Y2BiTe (R-3m, No. 166), (11-20) facet, 4.4-Å-thick slab; HSE06; work function: 3.2 eV
B2 WMo (Pm-3m), neutral Mo-on-W antisite, 32-atom cell, Mo-rich; r2SCAN+SOC; formation energy: 0.0 eV
Cu3In7 (Im-3m, No. 229), neutral indium on the copper site, supercell of 40 atoms; r2SCAN; mean outward shift of the defect site's first shell of neighbours: 0.192 Å; largest shift of a host atom: 0.244 Å
TaAu5 (P-62m), (10-10) surface, 12.8 Å film; HSE12s; density of states within about 0.2 eV of the Fermi level: 0.468 states/eV per atom
rock-salt SrS (Fm-3m, No. 225), (110) facet, 10.6-Å-thick slab; rVV10; ionization potential: 4.2 eV
MnRh5In4 (P4/mmm), (101) surface, 9.3 Å film; HSE06; work function: 3.8 eV
TaNbWMo (F-43m), neutral Ta vacancy, 32-atom cell, from the pure elements; OFR2 (remark: doubtful: it includes the strain energy of another functional's geometry); formation energy: 5.0 eV
Pb6Se5Te (C2/m), neutral Se-on-Pb antisite (site 1 of 2), 36-atom cell, from the pure elements; rVV10 (remark: doubtful: it includes the strain energy of another functional's geometry); formation energy: 2.0 eV
AgAlS2 (P3m1, No. 156), cobalt incorporated on the silver sublattice, on 1 of 9 sublattice sites; MACE-MPA-0 (machine-learned potential); substitution energy: 1.1 eV
Y4P3Se (I4/mmm, No. 139); BLYP; density of states within about 0.4 eV of the Fermi level: 0.238 states/eV per atom
Ni3CuAl2 (P4/mmm, No. 123), (110) facet, 6.1-Å-thick slab; LDA; density of states within about 0.2 eV of the Fermi level: 0.461 states/eV per atom
Pt8Ni (I4/mmm, No. 139), (001) facet, 7.7-Å-thick slab; r2SCAN+rVV10; density of states within about 0.2 eV of the Fermi level: 1.203 states/eV per atom; spin polarisation near the Fermi level: -18.24 %; largest spin moment on one atom: 1.183 μB
Ti5NiGa4 (P4/mmm), (110) surface, 3.9 Å film; r2SCAN; magnetic moment: 0.5 μB/atom
BaCuZnAl (R3m, No. 160), neutral interstitial hydrogen atom, 32-atom supercell, referenced to the pure elements; r2SCAN+D3(BJ); formation energy: -0.8 eV
SrAgAl2Si (Imm2, No. 44), (100) facet, 4.2-Å-thick slab; r2SCAN+SOC; density of states within about 0.2 eV of the Fermi level: 0.420 states/eV per atom
Mg2Rh (Cmcm); PBEsol; lowest optical phonon at the zone centre (negative if imaginary): 71.27 cm⁻¹
Mo2S2SeTe, P substituting for Se in a sheet, 1 in 6; r2SCAN (remark: doubtful); ionization potential: 5.2 eV
Sr2ZnGe2OS6 (P-421m); LDA; calculated band gap: 2.3 eV [measured: band gap 3.73 eV (tetragonal)]
Au2CuSn3 (P6322), (11-20) surface, 11.1 Å film; PBEsol; surface energy: 0.8 J/m2
Fe5Ni7 (Cmmm, No. 65); HSE06; calculated band gap: 0.0 eV
Mn3GaVSe8 (R3m, No. 160); HSE06; largest spin moment on one atom: 4.096 μB
Ga2NP (Pmc21), (110) surface, 9.1 Å film; LDA; ionization potential: 5.6 eV
InSiO3 (P-31m); r2SCAN+D4; formation energy: -2.4 eV/atom
Li2H6S3O (Cm, No. 8); rev-vdW-DF2; volume: 14 Å³/atom
MgHf2C (R-3m, No. 166), (11-20) facet, 8.1-Å-thick slab; HSE06 (remark: doubtful: it includes the strain energy of another functional's geometry); surface energy: 2.2 J/m2
Zr4WZn3 (P4/mmm), (110) surface, 9.5 Å film; r2SCAN; density of states within about 0.2 eV of the Fermi level: 0.851 states/eV per atom
Y5ScCu4 (P4/mmm), (110) surface, 4.8 Å film; HSE06; calculated band gap: 0.0 eV
ScSb (P63/mmc), (11-20) surface, 4.1 Å film; PBEsol; electron affinity: 4.8 eV
TlAlMo2O8 (P-3m1, No. 164), (10-10) facet, 4.8-Å-thick slab; r2SCAN; mean distance to the nearest neighbour: 1.788 Å; distance between the film's outermost nuclei: 3.619 Å; shortest distance between two atoms: 1.708 Å
YVO4 (I41/amd, No. 141), platinum incorporated on the yttrium sublattice, on 1 of 6 sublattice sites; mBEEF (remark: doubtful); calculated widest gap near the Fermi level: 1.798 eV [measured: YVO4 (I41/amd): optical gap 3.78 eV (at an unstated temperature, by optical absorption, on a single crystal)]
CsKAcBiTe4 (P2/m, No. 10); r2SCAN; formation energy: -1.2 eV/atom
Cu3SbSe4 (I-42m, No. 121), rhenium incorporated on the antimony sublattice, on 1 of 4 sublattice sites; r2SCAN; density of states within about 0.4 eV of the Fermi level: 0.343 states/eV per atom